compound & symmetry & system & method & remark & result & measured \\
\hline
Mo$_3$Cu & Cmmm, No. 65 & - & DFT (LDA) & - & enthalpy of formation 0.15 eV per atom & - \\
Rb4MgP2 & R-3m & on the lattice of Rb4CdP2 & DFT-PBEsol & without LO-TO splitting & highest-frequency Γ mode without LO–TO splitting 465 cm-1 & - \\
TiTa2B4 & Immm & - & DFT-PBEsol & - & enthalpy of formation -0.97 eV per atom & - \\
VNbMoP$_3$ & R3, No. 146 & (0001) plane strained biaxially by -1.6% & SevenNet-0 (machine-learned potential) & - & mean atomic volume 14.5 Å^3/atom & - \\
CaMg$_5$Se$_6$ & C2/m, No. 12 & at a pressure of 4 GPa & DFT (r2SCAN) & - & static dielectric constant κ 14.1 & - \\
Ti$_2$IrSi$_5$ & C222, No. 21 & - & PET-OMat-S (machine-learned potential) & - & minimum optical phonon frequency ω$_{min}$ at the Γ point (imaginary modes negative) 101.8 cm-1 & - \\
ordered Sn$_{0.75}$Ge$_{0.25}$S$_{0.5}$Se$_{1.5}$ & Pm, No. 6 & - & r²SCAN+D3(BJ) & - & ρ 5.431 g/cm3; average nearest-neighbor distance 2.591 Å; cell parameter a 6.455 Å; b-axis lattice constant 3.729 Å; cell length c 12.28 Å; β angle of the conventional unit cell 90.04 ° & - \\
ordered TaGe$_{0.5}$Si$_{1.5}$ & C2, No. 5 & - & optB88-vdW & doubtful: it includes the strain energy of another functional's geometry & enthalpy of formation -0.20 eV per atom & - \\
ordered Sc$_{0.5}$Al$_{0.5}$N & R3m, No. 160 & - & BEEF-vdW & - & minimum optical phonon frequency ω$_{min}$ at the Γ point (imaginary modes negative) 167.2 cm-1 & - \\
HfPbO$_4$ & I4$_1$md, No. 109 & - & vdW-DF3-opt1 & doubtful: it includes the strain energy of another functional's geometry & mixing enthalpy with respect to P42/mnm PbO$_2$ and P42/mnm HfO$_2$ 37.85 meV/atom & - \\
NaS & Cmce & - & HSE06+BSE & - & binding energy of the lowest Q = 0 exciton 1.299 eV & - \\
BaCoPtP$_2$ & I$\bar{4}$m2, No. 119 & using the BaCoNiP$_2$ cell parameters & DFT (r2SCAN) & - & electronic DOS in a window of about ±0.2 eV centered on the Fermi energy 0.574 states/eV per atom; spin polarization P close to the Fermi level 11.95 %; highest spin moment of any atom 1.029 μ_B & - \\
CsCl-type RuSi & Pm-3m & - & hybrid DFT (HSE06) & without LO-TO splitting & highest-frequency Γ mode without LO–TO splitting 229 cm-1 & - \\
Al2SiS & I-42d & - & MS2 & - & effective mass of electrons 0.35 m_e & - \\
LaPdTe & P-6m2 & - & hybrid DFT (HSE06) & - & minimum optical phonon frequency ω$_{min}$ at the Γ point (imaginary modes negative) 44.49 cm-1 & - \\
Ba$_2$SF$_2$ & P$\bar{3}$m1, No. 164 & - & GLLB-SC & - & effective mass of electrons 0.73 m_e & - \\
WMoIrRh & Pmmm, No. 47 & - & hybrid DFT (HSE06) & - & calculated band-gap energy 0.00 eV & - \\
MgGeO$_3$ & P2$_1$/m, No. 11 & - & HLE16 & - & calculated lowest direct bandgap 4.124 eV & MgGeO3 (Pbca): optical gap = 5.68 eV (polycrystal, 295 K, diffuse reflectance) \\
Pt$_3$Si & Pm$\bar{3}$m, No. 221 & - & DFT (LDA) & - & calculated band-gap energy 0.00 eV & - \\
Mg2TiCu & I4/mmm & - & PET-OMat-S (machine-learned potential) & - & isotropic shear modulus μ (Hill approximation) 38.75 GPa; polycrystalline Young's modulus (Hill) 97.35 GPa; C11 112.3 GPa; C12 36.25 GPa; C13 54.73 GPa; C33 83.66 GPa & - \\
MgHg2ZnSe4 & R3m & +0.8% uniaxial strain along [0001] & DFT (r2SCAN) & without LO-TO splitting & highest-frequency Γ mode without LO–TO splitting 296 cm-1 & - \\
AlBiSe & P2$_1$/m, No. 11 & uniaxial strain ε = +1.2% along [010] & DFT (LDA) & without LO-TO splitting & highest-frequency Γ mode without LO–TO splitting 385 cm-1 & - \\
HfRh$_4$Zn$_2$Al & P4/mmm, No. 123 & - & TM & - & electronic DOS in a window of about ±0.2 eV centered on the Fermi energy 0.211 states/eV per atom & - \\
ordered Sr$_{0.5}$Ca$_{0.5}$ZnTeO$_5$ & C2, No. 5 & - & M06-SX & - & calculated band-gap energy 4.28 eV & - \\